[r²SCAN+SOC] NbPd2Al (space group P4/mmm), neutral Nb-on-Al antisite, 32-atom cell: electronic density of states near the Fermi level (within about 0.4 eV) = 0.659 states/eV per atom
[DFT (LDA)] AlAsSiS, In substituting for Al in a sheet, 1 in 12 (remark: doubtful): conduction band minimum below the vacuum level = 3.93 eV
[HISS] tetragonal Mg₅Rh₄In (1 1 0) surface (space group #123), slab thickness = 6.6 Å (remark: doubtful): electronic density of states near the Fermi level (within about 0.2 eV) = 0.464 states/eV per atom
[DFT (r2SCAN)] tetragonal PtCu₃ (1 0 0) surface (space group #139), slab thickness = 7.4 Å: E_vac − EF = 4.91 eV
[DFT (r2SCAN)] tetragonal Nb₃Se₁₂I (space group #128): Voigt–Reuss–Hill shear modulus = 6.19 GPa, VRH Young's modulus = 16.70 GPa, C11 = 22.86 GPa, C12 = 11.46 GPa, C13 = 5.24 GPa, C33 = 100.5 GPa
[hybrid DFT (HSE06)] trigonal AcScTeO₆ (space group #149), neutral Sc self-interstitial (Scᵢ), 27-atom supercell, referenced to the pure elements (remark: doubtful: it includes the strain energy of another functional's geometry): defect formation energy = -2.08 eV
[r²SCAN+D3(BJ)] Hf3N2O3 (space group Cmc21), C substituting for N (3-fold site), 1 in 8: net spin magnetic moment per cell = 1 μ_B, largest single-site spin moment (m_max) = 0.488 μ_B
[TM] cubic ScNi (space group #221) (remark: doubtful: it includes the strain energy of another functional's geometry): ΔEf = -0.42 eV/atom; vs experiment: formation enthalpy -89.4 kJ/mol (powder, direct synthesis calorimetry)
[DFT-PBEsol] orthorhombic Al₃B₂P₅ (space group #44): ΔEf = -0.33 eV/atom
[DFT (LDA)] orthorhombic Cu₂NiO₃ (0 1 0) surface (space group #59), slab thickness = 9.3 Å (remark: not the ground state; doubtful): largest single-site spin moment (m_max) = 0.038 μ_B
[DFT (r2SCAN)] MgZn2-type KAg₂: lattice parameter along the a axis = 5.810 angstrom, c = 9.888 angstrom, density = 5.856 g/cm3, average nearest-neighbor distance = 3.070 angstrom, shortest interatomic distance = 2.875 angstrom
[vdW-DF2] hexagonal Sc₁₀Ge₃As₃ (space group #189), neutral Ge on the As site (GeAs), 32-atom supercell, referenced to the pure elements (remark: doubtful: it includes the strain energy of another functional's geometry): defect formation energy = 0.64 eV
[DFT (r2SCAN)] heazlewoodite-type trinickel diselenide (101̄0) surface, slab thickness = 10.3 Å: E_vac − EF = 5.01 eV
[HSEsol] CaCu2As2 (space group P4/nmm), (100) surface, 6.2 Å film: electronic density of states near the Fermi level (within about 0.2 eV) = 0.420 states/eV per atom
[DFT-PBEsol] rhombohedral PrC₃O₆H₃ (space group #160), neutral O vacancy (VO) (2-fold site), 26-atom simulation cell: net spin magnetic moment per cell = 4 μ_B, largest single-site spin moment (m_max) = 1.945 μ_B
[PET-OMAD-S (machine-learned potential)] monoclinic ordered Si₄Sn₁.₅Ge₁.₅C (space group #5): bulk modulus K = 81 GPa
[PET-OMat-S (machine-learned potential)] TaNi4Ga (space group C2/m), (010) surface, 3.9 Å film: surface formation energy = 2.27 J/m²
[SevenNet-0 (machine-learned potential)] monoclinic ordered Mg₀.₄Zn₀.₂Cd₀.₄O (space group #8): polycrystalline shear wave velocity = 2.565 km s⁻¹, ΘD (elastic) = 356.3 K
[DFT (LDA)] LaAuCu4 (space group F-43m), Ag substituting for Au, 1 in 4: electronic density of states near the Fermi level (within about 0.4 eV) = 0.467 states/eV per atom
[DFT (r2SCAN)] orthorhombic ordered In₀.₆Ga₀.₄N (space group #44), O substituting for N (ON) (site 3 of 3), on 1 of 15 sublattice sites: substitutional energy = -2.09 eV
[MACE-MPA-0 (machine-learned potential)] PdPtSe4 (space group P21/c): average volume per atom = 20.1 Å³/atom
[WC] monoclinic ordered Mg₀.₄Cd₀.₆S₀.₂Te₀.₈ (0 1 0) surface (space group #8), slab thickness = 6.7 Å: conduction band minimum below the vacuum level = 3.66 eV
[hybrid DFT (HSE06)] orthorhombic ordered Hg₀.₂₅Zn₀.₇₅Te (space group #31), Ag substituting for Hg (AgHg), on 1 of 4 sublattice sites (remark: doubtful): substitutional energy = 0.94 eV
[DFT (r2SCAN)] monoclinic Ac₄CoCl₅ (space group #12), neutral Ac vacancy (VAc) (6-fold site), 30-atom simulation cell: average outward breathing displacement of the defect's nearest neighbours = -0.112 angstrom, largest displacement of a host atom = 0.650 angstrom